{"formula": "cubic Fe5Hf", "sg": "F-43m, no. 216", "case": "under an applied pressure of 2.5 GPa", "xc": "DFT (r2SCAN)", "volume [Å3/atom]": 13.1}
{"formula": "orthorhombic Rb3KBr4F4", "sg": "Amm2, no. 38", "xc": "SevenNet-l3i5 (machine-learned potential)", "volume [Å3/atom]": 27.9}
{"formula": "rhombohedral AlSc2Y2N5", "sg": "R3m, no. 160", "case": "-1% uniaxial deformation along [1-100]", "xc": "CAM-B3LYP+SOC", "volume [Å3/atom]": 12.0}
{"formula": "B8As7P", "sg": "P3m1", "xc": "DFT-PBEsol", "volume [Å3/atom]": 13.3}
{"formula": "Ag4S3", "sg": "I41/amd", "xc": "hybrid DFT (HSE06)", "volume [Å3/atom]": 24.8}
{"formula": "orthorhombic InAu3", "sg": "Pmmn, no. 59", "case": "under an applied pressure of 3 GPa", "expt.": "InAu3 (Pmmn) at ambient pressure: volume = 17.98 Å³/atom (diffraction)", "xc": "PET-OMAD-S (machine-learned potential)", "volume [Å3/atom]": 17.4}
{"formula": "SbNbO4", "sg": "Cmc21", "expt.": "SbNbO4 (Pna21): volume = 13.47 Å³/atom (diffraction)", "xc": "DFT (r2SCAN)", "volume [Å3/atom]": 13.9}
{"formula": "orthorhombic Hg2Cd3S4Te", "sg": "Imm2, no. 44", "case": "under an applied pressure of 4 GPa", "xc": "hybrid DFT (HSE06)", "volume [Å3/atom]": 25.7}